Computed values

When La5Ru4As2P2O6 (space group I4/mmm) is calculated with r2SCAN, the net moment is 0.00 μB per atom.
When Na2Li2SrBi2 (space group R-3m) is calculated with r2SCAN+rVV10, the net moment is 0.00 μB per atom.
When Mn2TaGa (space group Fm-3m) is calculated with r2SCAN, the net moment is 1.26 μB per atom.
We ran HSE06 on CaAl2TiN4 (space group Pc) and found that its net moment is 0.00 μB per atom.
When Sr4Ga7Al3Ge13 (space group P-43n) is calculated with r2SCAN, the net moment is 0.00 μB per atom.
When TiAl3-type VPt3 is calculated with r2SCAN, the net moment is 0.00 μB per atom. When it is measured, the saturation moment per atom is 0.025 μB (4.2 K, high-field magnetization to 150 kOe).
When Ge2V2O7 (space group C2/c) is calculated with r2SCAN+U, the net moment is 0.00 μB per atom.
We ran r2SCAN on Sc2TiS5 (space group C2) and found that its net moment is 0.00 μB per atom.
When Sm3CuGeS7 (space group P6_3) is calculated with HSE06 (remark: 4f moments left out), the net moment is 0.00 μB per atom.
When ordered ZnHf0.5Ti0.5N2 (space group Cc) is calculated with PBEsol, the net moment is 0.00 μB per atom.
When CsCdSb (space group P6_3/mmc) is calculated with r2SCAN+rVV10, the net moment is 0.00 μB per atom.
We ran r2SCAN+rVV10 on AgZn2AlTe4 (space group I-42m) and found that its net moment is 0.00 μB per atom.
We ran r2SCAN+rVV10 on CaY3Te3I2 (space group P3m1) and found that its net moment is 0.00 μB per atom.
When KZnH2F (space group Pnma) is calculated with r2SCAN, the net moment is 0.00 μB per atom.
When Al2Ge3As4 (space group P-3m1) is calculated with HSE06, the net moment is 0.00 μB per atom.
When Na3BiSe3 (space group Pnma) is calculated with r2SCAN+rVV10, the net moment is 0.00 μB per atom.
When Cd3I5Cl (space group P31m) is calculated with rev-vdW-DF2, the net moment is 0.00 μB per atom.
We ran r2SCAN on Sc3InO2 (space group Pmmn) and found that its net moment is 0.00 μB per atom.
When MgNi3O7 (space group R-3) is calculated with r2SCAN+U, the net moment is 0.00 μB per atom.
When Ca3LaIr (space group P4/mmm) is calculated with r2SCAN, the net moment is 0.00 μB per atom.
We ran PBEsol on Mn2WSi (space group Fm-3m) and found that its net moment is 0.00 μB per atom.
When Sn3Ta4O13 (space group R3) is calculated with r2SCAN, the net moment is 0.00 μB per atom.
When tetragonal barium titanate (space group P4mm) is calculated with r2SCAN+rVV10, the net moment is 0.00 μB per atom.
When Bi4Ti3O12 (bismuth titanate) (space group Pc) is calculated with r2SCAN, the net moment is 0.00 μB per atom.